Computed values

MgCdZn2O4 (space group Amm2, orthorhombic) was studied in MACE-MPA-0 (machine-learned potential), where its incompressibility equals 96 GPa. Within PET-MAD-S 1.6 (machine-learned potential), Ga4Sb3As (space group P-43m, cubic) is found to have an incompressibility of 52 GPa. Within DFT-PBE, a neutral Ti vacancy in a sheet of TiSTe (under +1% of biaxial strain in its plane, 36-atom cell) is found to have a computed occupied-unoccupied gap of 0.052 eV. Nb substituting for Ta in a sheet of TaWS4 (1 in 6) was studied in MACE-MPA-0 (machine-learned potential), where its ΔE_sub equals 0.0 eV. Within DFT-HSE06, a sheet of SnSTe (remark: doubtful: this k-mesh is coarse for a metal) is found to have a work function Φ of 5.7 eV. the tetragonal ZrO2(1 0 0) surface (8.9 Å film) was studied in HSEsol, where its computed Eg^dir equals 4.634 eV. When ZrO2 (tetragonal, P42/nmc) is measured, the smallest direct gap is 5.87 eV (film, nanostructure, 5 nm layers in Al2O3 nanolaminate, Al2O3 absorption subtracted, optical transmission and reflection). Within DFT (LDA), a neutral Ga vacancy defect (next to 1 As and 3 Sb) in Ga3AlAs2Sb2 (space group P3m1, trigonal) (32-atom cell) (remark: doubtful) is found to have a D(E) averaged from about 0.4 eV below to about 0.4 eV above EF of 0.198 states/eV per atom. spinel CdIn2O4 (space group Fd-3m) was studied in DFT-r2SCAN, where its ΔHf equals -1.7 eV atom⁻¹. Within DFT-PBE, Sb incorporated on the Te sublattice in rock-salt SrTe (1 in 16) (remark: doubtful) is found to have a net μ_spin per cell of 0.250 μB and a largest on-site spin moment of 0.106 μB. B substituting for Si in SnSiO4 (space group Pc) (1 in 4) was studied in RPBE, where its net μ_spin per cell equals 1 μB and its largest on-site spin moment equals 0.532 μB. the Ag2GeS3(1 0 0) surface (space group Cmc21, orthorhombic) (17.5 Å film) was studied in DFT-PBEsol, where its surface formation energy equals 0.2 J m⁻². Within SevenNet-l3i5 (machine-learned potential), InAlO3 (space group R3c) is found to have a single-crystal elastic constant C44 of 83.15 GPa. A sheet of beta-GaS (space group P63/mmc) (2 layers) was studied in r2SCAN+D3(BJ), where its computed Eg^dir equals 2.665 eV. As measured, bulk GaS (hexagonal, P63/mmc) has a smallest direct gap of 3.05 eV. A 2D slab of MoReS4 (space group C2/m, monoclinic) (2 layers) was studied in r2SCAN+D3(BJ)-ATM, where its D(E) averaged from about 0.2 eV below to about 0.2 eV above EF equals 0.431 states/eV per atom. the Rh3Te4(1 1 0) surface (space group C2/m, monoclinic) (7.6 Å film) was studied in DFT-PBE, where its work function Φ equals 4.7 eV. Within MACE-MPA-0 (machine-learned potential), Li2TaNbO6 (space group C2, monoclinic) is found to have an average volume per atom of 13 Å^3/atom. WC-type TaC was studied in AM05, where its average volume per atom equals 11 Å^3/atom. In experiments on TaC (Fm-3m), the volume is 11.04 Å³/atom (diffraction). the SnSb2S2Te2(10-11) surface (space group R-3m, rhombohedral) (10.6 Å film) was studied in DFT-r2SCAN, where its mean nearest-neighbour (NN) spacing equals 2.697 Å, its separation of the film's two opposite outermost atomic planes equals 11.31 Å and its closest atom–atom distance equals 2.347 Å. B3P2N (space group Cmc21, orthorhombic) was studied in DFT-PBEsol, where its directional harmonic mean hole mass ⟨1/mh*⟩⁻¹ equals 0.569 m₀, its Hill shear modulus equals 198.1 GPa, its modulus of elasticity (Hill average) equals 454.0 GPa, its highest Γ-point phonon frequency of the simulation cell equals 945.5 1/cm, its formation energy referenced to the P63mc phases of BN and BP equals 268.2 meV/atom and its polycrystalline Poisson's ratio ν (Hill average) equals 0.146. Within DFT-PBEsol, the Nb3CN2(0 0 1) surface (space group Immm, orthorhombic) (4.7 Å film) is found to have a work function Φ of 3.7 eV. Within PW91, the (010) surface of MgZnO2 (space group C2/m) (7.5 Å film) is found to have an electron affinity (EA) of 3.5 eV. Within PBE+D3(BJ), Sn2S3Se (space group P21/m, monoclinic) is found to have a computed energy band gap of 0.8 eV. ZrTiN (space group Cmmm, orthorhombic) was studied in SevenNet-l3i5 (machine-learned potential) (remark: without LO-TO splitting), where its top zone-centre optical mode equals 493 1/cm. the TaNbN2(11-20) surface (space group P-6m2, hexagonal) (5.9 Å film) was studied in DFT (LDA), where its work function Φ equals 4.4 eV.